Calculated properties

Within PBEsol, Nb3Ge (Pm-3m) is found to have a volume of 16.6 Å³/atom. As measured, Nb3Ge (Pm-3n) has a volume of 17.25 Å³/atom (diffraction).
Within r2SCAN, MoAlB MAB phase (at 5 GPa) is found to have a volume of 11.3 Å³/atom. In experiments on MoAlB (Cmcm) at ambient pressure, the volume is 11.61 Å³/atom (diffraction).
Cr3Si-type V3As was studied in r2SCAN, where its volume equals 13.0 Å³/atom.
Within TPSS, Mg5ZnO6 (Cmmm) is found to have a volume of 9.5 Å³/atom.
Ni7AuIn4 (P-6m2) was studied in PBEsol, where its volume equals 14.2 Å³/atom.
Within MACE-MPA-0 (machine-learned potential), GaAlP2 (R3m) (+4.5% biaxial strain in the (0001) plane) is found to have a volume of 22.2 Å³/atom.
Sn2HfNbO6 (Fm-3m) was studied in MACE-MPA-0 (machine-learned potential), where its volume equals 14.0 Å³/atom.
Sn2Ge2SSe7 (Cm) (+3% uniaxial strain along [001]) was studied in PET-MAD-S 1.6+D3(BJ) (machine-learned potential), where its volume equals 24.4 Å³/atom.